GFN1-xTB (tight binding) run on Pt [Fm-3m] finished: V/N = 17 Å³/atom [expt.: volume = 15.08 Å³/atom (diffraction)]
Stillinger-Weber (force field) run on Cd3S2Se2Zn [R3m], +1.5% biaxial strain in the (11-20) plane finished: V/N = 25 Å³/atom
r2SCAN run on AlGaO6Sc2 [Cm] finished: V/N = 11 Å³/atom
PBEsol run on NaCl-type CsF, +2% biaxial strain in the (001) plane finished: V/N = 27 Å³/atom [expt.: unstrained CsF (Fm-3m): volume = 27.11 Å³/atom (diffraction)]
SevenNet-0+D3(BJ) (machine-learned potential) run on Hg2Te3Zn [C2] (remark: doubtful: it relaxed to a cell whose proportions differ from the given one's by over 8%) finished: V/N = 29 Å³/atom
PET-OMat-S (machine-learned potential) run on N3NbTa3Zr2 [Cm], +1.5% biaxial strain in the (001) plane finished: V/N = 15 Å³/atom
PET-OMat-S (machine-learned potential) run on CoNi2RuSi8 [P2/m], +2.4% biaxial strain in the (001) plane finished: V/N = 14 Å³/atom
LDA run on ZrTiSi2 [Cmmm] finished: V/N = 16 Å³/atom
PBE run on Be2GeLi2S [P4mm] finished: V/N = 14 Å³/atom
SevenNet-0+D3(BJ) (machine-learned potential) run on LiAgF2 [I-42d] (remark: doubtful: it relaxed to a cell whose proportions differ from the given one's by over 8%) finished: V/N = 13 Å³/atom
PET-OMat-S (machine-learned potential) run on Sr3PBi [P-6m2] finished: V/N = 43 Å³/atom
LDA run on CrMoO6Sr2 [P4/mmm] (remark: not the ground state) finished: V/N = 11 Å³/atom